1. SrLaZn2Si2 (space group Pmma): PBEsol volume 22.3 Å³/atom
2. SrCa<sub>2</sub>Al<sub>4</sub>O<sub>9</sub> (space group No. 155): MACE-MPA-0+D3(BJ) (machine-learned potential) volume 10.6 Å³/atom
3. thiourea (CH<sub>4</sub>N<sub>2</sub>S) phase VI (space group No. 62), at 1.5 GPa: PET-OMat-S+D3(BJ) (machine-learned potential) volume 9.4 Å³/atom
4. MnO (manganese(II) oxide) (space group No. 8), at 4 GPa: rigid-ion Morse (force field) (remark: doubtful: it relaxed to a cell whose proportions differ from the given one's by over 8%) volume 13.4 Å³/atom [measured: MnO (Fm-3m) at ambient pressure: volume = 11.02 Å³/atom (diffraction)]